First-principles data

According to HSE06, Ag3AuIn8 [Ibam, orthorhombic] has a heat of formation of -0.09 eV/atom.
At the r2SCAN level, rhodium replacing platinum in Cu3Pt [Pm-3m, cubic] (1/8 substitution) shows a density of states N(E) averaged over approximately E_F ± 0.4 eV of 0.531 states/eV per atom.
At the LDA level, MnV4W3(110) [P4/mmm, tetragonal] (4.2 Å slab) (remark: doubtful: it includes the strain energy of another functional's geometry) shows a specific surface energy of 3.48 J/m².
At the HSE06 level, neutral antisite phosphorus on the boron sublattice (site 3 of 5) in B5N3P2 [R3m, rhombohedral] (40-atom simulation cell) shows a theoretical energy separation between the highest filled and lowest empty states of 0.000 eV.
According to r2SCAN+SOC, B2W3 [P4/mbm, tetragonal] has a density of states N(E) averaged over approximately E_F ± 0.2 eV of 0.388 states/eV per atom.
At the rVV10 level, I2La2Pb [P-3m1, trigonal] (remark: without LO-TO splitting) shows a highest phonon wavenumber at q = 0 (without LO–TO splitting) of 138 cm^-1.
Experimentally, Ru (P63/mmc) has a work function of 5.52 eV (single crystal, (0001) face, photoemission). According to HSE06, Ru(0001) [R-3m, rhombohedral] (17.1 Å slab) has an electron work function of 5.03 eV.
According to vdW-DF3-opt2, LaPd6Bi [P4/mmm] has a density of states N(E) averaged over approximately E_F ± 0.4 eV of 0.370 states/eV per atom.
According to M06-SX, Cl2O2Pb2Sr [C2/m, monoclinic] has a theoretical largest spacing between adjacent energy levels near the Fermi level of 3.583 eV and a theoretical energy separation between the highest filled and lowest empty states of 3.583 eV.
At the HSE06 level, In3Al2AsSb4 [I-4m2] shows a cell volume per atom of 31.2 Å³/atom.
At the PBEsol level, cobalt replacing manganese in MnPt7 [I4/mmm, tetragonal] (1/4 substitution) shows a density of states N(E) averaged over approximately E_F ± 0.4 eV of 1.168 states/eV per atom, a spin polarization around the Fermi energy of 11.07 %, a net spin magnetisation per cell of 1.313 μB and a highest spin magnetic moment among all atomic sites of 3.931 μB.
Experimentally, Mg3Bi2 (P-3m1) has a longitudinal speed of sound of 3.12 km/s (polycrystal, resonant ultrasound spectroscopy), a transverse speed of sound of 1.52 km/s and a Debye temperature of 175 K (single crystal, calorimetric, T^3 term of low-temperature heat capacity). According to PBEsol, Mg3Bi2 [R-3c] has a C44 of 9.51 GPa, a ν_H of 0.332, a polycrystalline longitudinal sound velocity of 3.055 km s⁻¹, a transverse sound velocity v_t of the polycrystalline aggregate of 1.533 km s⁻¹ and an elastic-constant Debye temperature T_D of 168.6 K.